| Compound | Space group | System | Theory | Remark | top zone-centre optical mode [cm-1] | expt. |
|---|---|---|---|---|---|---|
| 2H-AlP | - | +1% (0001) biaxial strain | MACE-MPA-0 (machine-learned potential) | without LO-TO splitting | 393 | - |
| C | - | 2D slab | SevenNet-0 (machine-learned potential) | without LO-TO splitting | 1383 | - |
| GeTi3O8 | #149 | - | r²SCAN | without LO-TO splitting | 1034 | - |
| hcp Cu | - | -1.6% (0001) biaxial strain | PBEsol | without LO-TO splitting | 259 | - |
| wurtzite LiBr | - | - | PBEsol | without LO-TO splitting | 335 | LiBr (Fm-3m): highest zone-centre phonon 170 cm⁻¹ (film, far-infrared transmission) |
| ordered Ge0.5Si2.5N4 | #82 | - | GFN1-xTB (tight binding) | without LO-TO splitting | 800 | - |
| Sn2GeSiO8 | #65 | uniaxially strained by -1.2% along [001] | PBEsol | without LO-TO splitting | 803 | - |
| rock-salt HfN | Fm-3m | at 1.5 GPa | PBE | without LO-TO splitting | 493 | - |
| WZ InAs | - | - | PBE | without LO-TO splitting | 203 | InAs (P63mc): highest zone-centre phonon 217.2 cm⁻¹ (nanostructure, 78 K, Raman scattering) |
| Rh-Ni-Cu compound RhNiCu | #107 | - | SevenNet-0 (machine-learned potential) | without LO-TO splitting | 256 | - |
| Sc-Au compound ScAu2 | #191 | P = 3 GPa | vdW-DF-cx | without LO-TO splitting | 176 | - |
| Ba2ZrPbO6 | P4/mmm | - | MACE-MPA-0 (machine-learned potential) | without LO-TO splitting | 634 | - |
| rock-salt InN | #225 | uniaxially strained by -0.8% along [001] | PBE | without LO-TO splitting | 281 | InN (F-43m): highest zone-centre phonon 457 cm⁻¹ (film, Raman scattering) |
| Ge3Si | P-4m2 | +4.5% shear strain between [100] and [001] | PBEsol | without LO-TO splitting | 401 | - |
| ordered Sn0.4Ge0.6 | #8 | - | GFN1-xTB (tight binding) | without LO-TO splitting | 264 | - |
| CdZnS2 | P-4m2 | +1% uniaxial strain along [110] | LDA | without LO-TO splitting | 315 | - |
| TlSbTe2 | #166 | - | PBEsol | without LO-TO splitting | 138 | - |
| PbGeSSe | #160 | - | PBEsol | without LO-TO splitting | 200 | - |
| ordered Sc0.5Al0.5N | #123 | +1.6% (110) biaxial strain | MACE-MPA-0 (machine-learned potential) | without LO-TO splitting | 522 | - |
| gamma-TiH | P42/mmc | -2.4% biaxial strain in the (001) plane | WC | without LO-TO splitting | 1516 | - |
| ordered CdTe0.75Se0.25 | #215 | -1.5% (111) biaxial strain | PBE+D3(BJ) | without LO-TO splitting | 175 | - |
| WTiSi2 | P-6m2 | - | MACE-MPA-0 (machine-learned potential) | without LO-TO splitting | 231 | - |
| wurtzite AlSb | #186 | - | PBEsol | without LO-TO splitting | 319 | AlSb (F-43m): highest zone-centre phonon 319 cm⁻¹ (infrared reststrahlen reflectivity) |
| Ca-Pb-Co compound CaPb9Co2 | #191 | - | PET-OMat-S (machine-learned potential) | without LO-TO splitting | 163 | - |